Computed values

Q: What does r2SCAN give for CuNi<sub>2</sub>Sb [P4/mmm]?
A: The near-Fermi-level density of states (DOS, window half-width ≈ 0.2 eV) is 0.713 states/eV per atom, the avg. Fermi velocity v<sub>F</sub> is 4.097 10⁵ m/s, the polycrystalline shear modulus in the Voigt-Reuss-Hill approximation is 56.86 GPa, the modulus of elasticity (Hill average) is 152.9 GPa, the C11 is 238.8 GPa and the C12 is 112.1 GPa.

Task: estimate the HSE06 result for PdCN<sub>2</sub> [Cmcm] (fixed NiCN<sub>2</sub> cell) (remark: doubtful: a missing or small moment may come from starting with too little spin, or none).
Answer: near-Fermi-level density of states (DOS, window half-width ≈ 0.4 eV) 0.203 states/eV per atom

Task: estimate the r2SCAN result for AlPu<sub>3</sub> [P4mm] (+2.4% isotropic strain within the (001) plane).
Answer: near-Fermi-level density of states (DOS, window half-width ≈ 0.4 eV) 1.357 states/eV per atom and maximum local spin moment 4.507 μB

Task: estimate the EAM (force field) result for Pd<sub>5</sub>Pt<sub>6</sub>Co [Cmmm].
Answer: incompressibility 270 GPa

Task: estimate the RPA@r2SCAN result for InB3P4 [Cm].
Answer: formation energy 0.07 eV/atom

Task: estimate the mBEEF result for UPAs [P4/nmm].
Answer: net magnetic moment μ 0.55 μB per atom

Q: What does HSE06 give for BiY<sub>2</sub>N<sub>2</sub> [I4/mmm]?
A: The near-Fermi-level density of states (DOS, window half-width ≈ 0.2 eV) is 0.794 states/eV per atom.

Task: estimate the HSE06 result for Ag<sub>2</sub>BaGe<sub>2</sub> [I4/mmm] (+2.4% strain applied along the [100] axis).
Answer: calculated E<sub>gap</sub> 0.00 eV

Q: What does LDA give for β-WSi<sub>2</sub> (+2% strain applied along the [0001] axis)?
A: The energy difference ΔE with respect to the unstrained lattice is 5.470 meV/atom and the σ<sub>uniaxial</sub> (tensile > 0) is 6.783 GPa.

Task: estimate the MACE-MPA-0 (machine-learned potential) result for Ni<sub>3</sub>Pt<sub>3</sub>GeSi<sub>2</sub> [I-4m2] (at p = 6 GPa).
Answer: volume per atom 14.2 A^3/atom

Task: estimate the PET-OMAD-S (machine-learned potential) result for B2 GaCo [Pm-3m].
Answer: volume per atom 11.5 A^3/atom
In the lab, it shows a volume of 11.92 Å³/atom (diffraction).

Q: What does DD-r2SCANH give for RbCuWO4 [I-4]?
A: The calculated E<sub>gap</sub> is 4.27 eV.

Task: estimate the HSE06 result for Zn<sub>2</sub>CaO<sub>3</sub> [Immm].
Answer: calculated E<sub>gap</sub> 2.95 eV

Task: estimate the PBEsol result for ordered In<sub>0.5</sub>Al<sub>0.5</sub>As [P3m1] (-3% isotropic strain within the (11-20) plane).
Answer: calculated direct gap E<sub>g</sub>,dir 0.683 eV

Task: estimate the HSE06 result for Pd<sub>2</sub>ZrSb [P6<sub>3</sub>/mmc] (fixed ZrNi<sub>2</sub>Sb cell).
Answer: calculated E<sub>gap</sub> 0.00 eV

Task: estimate the r2SCAN result for Sn<sub>2</sub>Os [I4/mcm] (+1.5% strain applied along the [100] axis).
Answer: volume per atom 19.9 A^3/atom

Task: estimate the MACE-MPA-0 (machine-learned potential) result for NbW [Amm2] (+0.8% uniaxial strain along [001]).
Answer: volume per atom 17.1 A^3/atom

Q: What does EAM (force field) give for L12 Cu<sub>3</sub>Au?
A: The polycrystalline shear modulus in the Voigt-Reuss-Hill approximation is 24.35 GPa, the modulus of elasticity (Hill average) is 67.80 GPa, the C11 is 116.3 GPa, the C12 is 98.69 GPa, the C44 is 46.64 GPa and the Poisson's ratio (Voigt–Reuss–Hill average) is 0.392.
Experimentally, Cu3Au (Pm-3m) has a C11 of 187 GPa (L1_2, single crystal, 298 K), a C12 of 138.3 GPa (single crystal) and a C44 of 66.3 GPa (fcc, single crystal, ordered). Experimentally, Cu3Au (fcc, Fm-3m) has a Young's modulus of 114.74 GPa (polycrystal).

Task: estimate the SevenNet-l3i5 (machine-learned potential) result for Al<sub>2</sub>InLaO<sub>6</sub> [R32].
Answer: softest optical mode frequency at q = 0 (negative if unstable) -118.9 cm⁻¹

Q: What does PBEsol give for PbHg4S5 [I4/mmm]?
A: The formation energy is -0.14 eV/atom.

Q: What does r2SCAN+rVV10 give for Fe2Pt5Zn [I4/mmm] (spins ferromagnetic)?
A: The volume per atom is 14.2 A^3/atom.

Task: estimate the OFR2 result for Pb<sub>2</sub>NiIr<sub>2</sub>Ti<sub>3</sub>Si [Amm2].
Answer: near-Fermi-level density of states (DOS, window half-width ≈ 0.2 eV) 0.690 states/eV per atom

Task: estimate the rVV10 result for C<sub>6</sub>H<sub>4</sub>N<sub>2</sub>O<sub>4</sub> [P2<sub>1</sub>/c].
Answer: lattice parameter a 5.462 Å, cell parameter along the b axis 5.426 Å, cell parameter along the c axis 11.85 Å, ρ<sub>calc</sub> 1.747 g/cm3, average nearest-neighbour interatomic distance 1.185 Å and lattice angle β of the conventional cell 114.5 °
As measured, it has a = 5.684 Å (single crystal, single-crystal diffraction, on the paper's own axes).

Q: What does PBEsol give for ordered Sn<sub>0.25</sub>Si<sub>0.75</sub>O<sub>2</sub> [Cmmm]?
A: The calculated E<sub>gap</sub> is 3.33 eV.